Simulation summary

HSE06+D3 run on silica (SiO₂) (Ibam, #72), at 6 GPa finished: unit-cell edge length a = 5.103 Å, length of lattice vector b = 5.507 Å, lattice parameter c = 4.670 Å, density ρ = 3.041 g/cm^3, mean distance to the closest neighbouring atom = 1.648 Å [measured: SiO2 (amorphous, fused quartz glass) at ambient pressure: density 2.2 g/cm³ (293 K)]
r2SCAN meta-GGA run on Ca3W2N6 (I4/mmm) finished: unit-cell edge length a = 3.885 Å, lattice parameter c = 19.68 Å, density ρ = 6.397 g/cm^3, mean distance to the closest neighbouring atom = 2.045 Å
r2SCAN meta-GGA run on zinc-blende gallium nitride, at 12 GPa finished: unit-cell edge length a = 4.425 Å, density ρ = 6.417 g/cm^3, mean distance to the closest neighbouring atom = 1.916 Å, distance from nitrogen to the closest atom in its first coordination shell = 1.916 Å, longest N–X distance (X = first-shell neighbor) = 1.916 Å, relative change in volume ΔV/V_0 = -5.291 % [measured: GaN (3C, F-43m) at ambient pressure: a = 4.52 Å (298 K); GaN (zincblende, F-43m) at ambient pressure: density 6.095 g/cm³]
r2SCAN meta-GGA run on Y3InN (Pm-3m) finished: unit-cell edge length a = 4.810 Å, density ρ = 5.902 g/cm^3, mean distance to the closest neighbouring atom = 2.604 Å, distance from yttrium to the closest atom in its first coordination shell = 2.405 Å, longest Y–X distance (X = first-shell neighbor) = 2.405 Å
r2SCAN meta-GGA run on SnSiGe2 (R3m), at 1 GPa finished: unit-cell edge length a = 4.102 Å, lattice parameter c = 20.19 Å, density ρ = 4.944 g/cm^3, mean distance to the closest neighbouring atom = 2.450 Å, distance from tin to the closest atom in its first coordination shell = 2.565 Å, longest Sn–X distance (X = first-shell neighbor) = 2.639 Å
HSE06 hybrid DFT run on KCoO₂ (P4/nmm, #129), -1% biaxial strain in the (001) plane (remark: not the ground state) finished: unit-cell edge length a = 3.768 Å, lattice parameter c = 8.076 Å, density ρ = 3.767 g/cm^3, mean distance to the closest neighbouring atom = 2.039 Å, distance from oxygen to the closest atom in its first coordination shell = 1.722 Å, longest O–X distance (X = first-shell neighbor) = 2.029 Å [measured: unstrained KCoO2 (tetragonal, P4/nmm): a = 3.81, c = 7.91 Å (powder diffraction), density 3.65 g/cm³ (powder, directly measured, not X-ray density)]
r2SCAN meta-GGA run on SrNiF₆ (R3̄m, #166), -4.5% biaxial strain in the (11-20) plane finished: unit-cell edge length a = 6.949 Å, lattice parameter c = 6.327 Å, density ρ = 4.701 g/cm^3, mean distance to the closest neighbouring atom = 1.852 Å, distance from nickel to the closest atom in its first coordination shell = 1.756 Å, longest Ni–X distance (X = first-shell neighbor) = 1.766 Å [measured: unstrained SrNiF6 (R-3m): a = 7.074, c = 6.656 Å (diffraction)]
HSE06 hybrid DFT run on KTlPb2Br6 (R3) finished: unit-cell edge length a = 8.105 Å, lattice parameter c = 20.69 Å, density ρ = 4.814 g/cm^3, mean distance to the closest neighbouring atom = 3.096 Å